{"compound": "Mg₆Al₂N", "space_group": "No. 225", "method": "PET-OMat-S (machine-learned potential)", "remark": "without LO-TO splitting", "maximum zone-center phonon frequency (no LO-TO splitting) [cm⁻¹]": 455}
{"compound": "Sc₃Au₂Rh", "space_group": "No. 123", "method": "SevenNet-0 (machine-learned potential)", "lowest optical phonon frequency at Γ (imaginary shown as negative) [cm⁻¹]": 37.24}
{"compound": "ordered Mg₀.₆Hg₀.₄O", "space_group": "No. 12", "method": "DFT-PBEsol", "remark": "without LO-TO splitting", "maximum zone-center phonon frequency (no LO-TO splitting) [cm⁻¹]": 506}
{"compound": "BeTe", "space_group": "No. 136", "system": "uniaxial strain ∥ [110]: +1%", "method": "DFT-r2SCAN", "E_strained − E_unstrained [meV/atom]": 0.440, "uniaxial stress (tension positive) [GPa]": 0.598}
{"compound": "RbCdAs", "space_group": "P4/nmm", "method": "DFT-PBEsol", "bulk modulus K [GPa]": 25}
{"compound": "La2Cu2GeSn", "space_group": "P-6m2", "method": "PET-OMat-S (machine-learned potential)", "bulk modulus K [GPa]": 70}
{"compound": "SbNS", "space_group": "P21/c", "method": "optB88-vdW", "electron effective mass m* [m_e]": 0.69}
{"compound": "SnPbGe₁₀", "space_group": "No. 8", "method": "DFT-HSE06", "mean density of states in a window of roughly ±0.4 eV centred on E_F [states/eV per atom]": 0.050, "energy relative to the composition-weighted average of SnGe₅ and PbGe₅ in their P3m1 forms [meV/atom]": 1.044}
{"compound": "ordered SiSbTe₀.₅Se₂.₅", "space_group": "No. 1", "system": "P = 2 GPa", "method": "HSE06+D3(BJ)", "calculated minimum direct band gap [eV]": 0.714}
{"compound": "Ga₄BP₄Sb", "space_group": "No. 160", "method": "DFT (LDA)", "enthalpy of formation [eV atom⁻¹]": -0.1}
{"compound": "KHg₂InSe₄", "space_group": "No. 23", "system": "+3% [100]/[010] shear strain", "method": "DFT-PBEsol", "ε_s": 11}
{"compound": "NbCdI4", "space_group": "C2/m", "method": "r²SCAN+rVV10", "mean density of states in a window of roughly ±0.2 eV centred on E_F [states/eV per atom]": 0.753}
{"compound": "ordered YTe₀.₅Se₀.₅", "space_group": "No. 160", "system": "uniaxial strain ∥ [112̄0]: +1.5%", "method": "DFT (LDA)", "remark": "doubtful", "⟨v_F⟩ [10⁵ m/s]": 2.726}
{"compound": "SnGe₂S₆", "space_group": "No. 15", "method": "MACE-MPA-0+D3(BJ) (machine-learned potential)", "enthalpy of formation [eV atom⁻¹]": -0.4}
{"compound": "Sn2GeSi", "space_group": "P-6m2", "method": "SevenNet-l3i5 (machine-learned potential)", "bulk modulus K [GPa]": 53}
{"compound": "Zr2N", "space_group": "I41/amd", "method": "SevenNet-0 (machine-learned potential)", "atomic volume [A^3/atom]": 17}
{"compound": "AgGa₂S₃I", "space_group": "No. 8", "method": "r²SCAN+SOC", "electron effective mass m* [m_e]": 0.24}
{"compound": "LiCu₂SbS₄", "space_group": "No. 82", "method": "DFT-HSE06", "calculated minimum direct band gap [eV]": 1.499, "hole effective mass (harmonic mean over directions) [m_e]": 0.591}
{"compound": "ordered HgBr₁.₂₅Cl₀.₂₅I₀.₅", "space_group": "No. 42", "method": "r²SCAN+D3(BJ)", "maximum zone-centre vibrational frequency of the computational cell [cm⁻¹]": 228.2}
{"compound": "Na₂PbOTe", "space_group": "No. 123", "method": "DFT-HSE06", "calculated electronic band gap [eV]": 0.5}
{"compound": "MgGeZn₂SO₃", "space_group": "No. 25", "method": "DFT-r2SCAN", "remark": "doubtful: the cell and its end members may not have kept one structure", "energy relative to the composition-weighted average of MgGeZn₂O₄ and MgGeZn₂S₄ in their Pmm2 forms [meV/atom]": 32.23}
{"compound": "Y₃Se₂SF₃", "space_group": "No. 155", "method": "r²SCAN+D3(BJ)", "hole effective mass (harmonic mean over directions) [m_e]": 0.563, "maximum zone-centre vibrational frequency of the computational cell [cm⁻¹]": 372.5}
{"compound": "Ba₂SrRe₂O₈", "space_group": "No. 166", "method": "DFT-HSE06", "remark": "not the ground state", "electron effective mass m* [m_e]": 0.45}
{"compound": "fluorite CdF₂", "space_group": "No. 225", "system": "[111] axis strained by -2.25%, remaining dimensions unchanged", "method": "DD-r²SCANH", "calculated minimum direct band gap [eV]": 8.035, "expt.": "unstrained CdF2 (Fm-3m): smallest direct gap 8.7 eV"}
{"compound": "L12 Pt₃Cd", "system": "+1.6% (001) biaxial strain, out-of-plane dimension fixed", "method": "GAM", "lowest optical phonon frequency at Γ (imaginary shown as negative) [cm⁻¹]": 112.5}
{"compound": "Ta₅Cr", "space_group": "No. 123", "method": "DFT-r2SCAN", "mass density [g/cm3]": 15.62, "mean nearest-neighbour distance [Å]": 2.771, "unit-cell parameter a [Å]": 3.210, "lattice parameter c [Å]": 9.875, "⟨d⟩ from the Cr site to its 8 NNs [Å]": 2.711}
{"compound": "ordered Mg₀.₅Zn₀.₅S₀.₅Se₀.₅", "space_group": "No. 115", "system": "+3% (001) biaxial strain, out-of-plane dimension fixed", "method": "DFT-r2SCAN", "E_strained − E_unstrained [meV/atom]": 16.05, "average of the two in-plane principal stresses (tension taken as positive) [GPa]": 3.542}
{"compound": "CaIr₂SiPb", "space_group": "No. 107", "method": "DFT-r2SCAN", "enthalpy of formation [eV atom⁻¹]": -0.6}
{"compound": "Zr2CN", "space_group": "P4mm", "method": "DFT-PBEsol", "enthalpy of formation [eV atom⁻¹]": -1.5}
{"compound": "ZnGa₂O₄", "space_group": "No. 74", "method": "DFT-PBEsol", "calculated minimum direct band gap [eV]": 1.347}
{"compound": "YInS₂", "space_group": "No. 166", "system": "keeping the ScInS₂ lattice", "method": "DFT-r2SCAN", "calculated electronic band gap [eV]": 0.7}
{"compound": "Mo₂Co₃Ni", "space_group": "No. 187", "method": "DFT-r2SCAN", "remark": "without LO-TO splitting", "maximum zone-center phonon frequency (no LO-TO splitting) [cm⁻¹]": 272}